Calculated properties

Crystal & Symmetry & System & Theory & Remark & Result & observed \\
\hline
CsKCa2Bi2 & P4mm & - & DFT-r2SCAN & - & Hill shear modulus 7.94 GPa; Hill Young's modulus E$_H$ 20.66 GPa; single-crystal elastic constant C11 36.32 GPa; single-crystal elastic constant C12 4.70 GPa; single-crystal elastic constant C13 11.94 GPa; single-crystal elastic constant C33 26.12 GPa & - \\
(11$\bar{2}$0) Ti$_2$TaO$_6$ surface & P$\bar{3}$1m & 5.0 Å film & DFT-r2SCAN & - & total magnetic moment per atom 0.1 μB per atom & - \\
ordered Mg$_{0.2}$Zn$_{0.8}$Pt & P4/mmm & - & SCAN+rVV10 & doubtful: it includes the strain energy of another functional's geometry & formation enthalpy -0.7 eV/atom & - \\
RuCuAl4 & P4/nbm & (100) surface, 11.9 Å film & DFT-r2SCAN & - & calculated band-gap energy 0.0 eV & - \\
stannite-type ZnCu$_2$GeSe$_4$ & - & point defect Co$_\text{Cu}$, 1 in 8 & DFT-HSE06 & doubtful: the moment doesn't fit the electron count, so bands are partly filled on this k-mesh & calculated largest eigenvalue gap in the neighborhood of the Fermi level 0.695 eV; calculated E$_{gap}$ (HOMO-LUMO) 0.000 eV; net spin magnetic moment per cell 2.75 μ_B; max. atomic spin moment m$_s$ 2.496 μ_B & undoped ZnCu2GeSe4 (phase not stated): band gap 1.57 eV (300 K, direct, average or recommended value) \\
Cd2Sn2PAs3 & C2 & - & DFT-r2SCAN & - & Hill shear modulus 27.24 GPa; Hill Young's modulus E$_H$ 70.64 GPa; Poisson's ratio (Voigt–Reuss–Hill average) 0.297; speed of sound (longitudinal, polycrystalline) 4.179 km/s; v$_t$ (polycrystal) 2.247 km/s; θ$_D$^el 247.1 K & - \\
(110) CoCrV$_4$ surface & P4/mmm & 4.1 Å film & DFT (LDA) & - & density of states within about 0.2 eV of the Fermi energy 1.754 states/eV per atom & - \\
(110) Hf$_3$Ca$_2$O$_8$ surface & C2/m & 16.4 Å film & DFT-HSE06 & doubtful: the run may have ended in a false, metastable or unconverged electronic or spin state & electron affinity χ 1.7 eV & - \\
Lu2C3N6 & R32 & - & DFT-HSE06 & - & a-axis length 6.282 Å; c 14.91 Å; theoretical density 4.594 g/cm³; average nearest-neighbor distance ⟨d$_{NN}$⟩ 1.414 Å; avg. distance from Lu to its 6 NNs 2.320 Å & a = 6.273, c = 14.681 Å (293 K, diffraction) \\
(110) Al$_3$Cu$_2$Sr$_4$ surface & C2/m & 15.5 Å film & r²SCAN+SOC & - & density of states within about 0.2 eV of the Fermi energy 0.658 states/eV per atom & - \\
(010) Zn$_3$AuNi surface & P2$_1$/m & 5.5 Å film & DFT-PBEsol & - & calculated band-gap energy 0.0 eV & - \\
(100) Tl$_2$CaI$_4$ surface & C2/m & 13.0 Å film & optB88-vdW & doubtful: the cells may differ in a second way, such as a distortion that only some of them made, so their differences needn't come from the stated change & electron affinity χ 3.2 eV & - \\